Simulation summary

According to r²SCAN, InOF (space group P41212) has a volume per atom of 13.7 Å³ per atom. Measurements on InOF (Fddd) find a volume of 12.48 Å³/atom (diffraction). At the r²SCAN level, orthorhombic SnMgSr (space group #62) shows a volume per atom of 29.6 Å³ per atom. As measured, it has a volume of 29.35 Å³/atom (diffraction). According to r2SCAN+rVV10, monoclinic PaCeRb₂Se₄ (space group #10) has a volume per atom of 32.1 Å³ per atom. According to r²SCAN, tetragonal AgCu₃Sr₂As₄ (space group #115) has a volume per atom of 19.5 Å³ per atom. At the r2SCAN+U level, K2Co3AcF12 (space group R-3) shows a volume per atom of 15.0 Å³ per atom. At the r²SCAN level, tetragonal Ga₂Y₅Ge (space group #140) shows a volume per atom of 25.4 Å³ per atom. At the r²SCAN level, monoclinic NbHfCa₂N₄ (space group #10) shows a volume per atom of 12.5 Å³ per atom. According to r2SCAN+rVV10, cubic Cd₃CaRb₄Br₁₂ (space group #229) has a volume per atom of 33.3 Å³ per atom. According to r²SCAN, YTi2Pd9 (space group P4/mmm) has a volume per atom of 15.5 Å³ per atom. According to r²SCAN, Sc2In3 (space group Fdd2) has a volume per atom of 22.9 Å³ per atom. At the r²SCAN level, trigonal IrSrLiF₆ (space group #149) shows a volume per atom of 14.1 Å³ per atom. According to r2SCAN+rVV10, monoclinic C₁₈H₁₂CoN₂S₂ (space group #14) has a volume per atom of 9.7 Å³ per atom. In the lab, it shows a volume of 10.12 Å³/atom (218 K, diffraction). At the r²SCAN level, tetragonal Ga₂Cu₅Sc (space group #123) shows a volume per atom of 13.4 Å³ per atom. According to r2SCAN+U, NiPtSbO6 (space group P42nm) has a volume per atom of 10.9 Å³ per atom. At the r²SCAN level, monoclinic In₂Au₃Ag₄ (space group #12) shows a volume per atom of 18.2 Å³ per atom. According to r²SCAN, tetragonal Sn₂ZnMgSr (space group #119) has a volume per atom of 26.4 Å³ per atom. According to r²SCAN, tetragonal PdScCa (space group #129) has a volume per atom of 25.1 Å³ per atom. At the r²SCAN level, orthorhombic InAg₈Mg₂ (space group #44) shows a volume per atom of 18.4 Å³ per atom. At the r²SCAN level, orthorhombic Pu₂US₅ (space group #62) shows a volume per atom of 22.1 Å³ per atom. At the r2SCAN+rVV10 level, ThTeS (space group Pnma) shows a volume per atom of 26.3 Å³ per atom. At the r²SCAN level, Ba2Pd4ZnAs3 (space group P-4m2) shows a volume per atom of 20.9 Å³ per atom. At the r2SCAN+U level, monoclinic VMgF₆ (space group #12) shows a volume per atom of 13.0 Å³ per atom. At the r2SCAN+rVV10 level, cubic GdKFr₂Cl₆ (space group #225) shows a volume per atom of 34.8 Å³ per atom. According to r²SCAN, CaCu3Al2 (space group Cmmm) has a volume per atom of 16.1 Å³ per atom.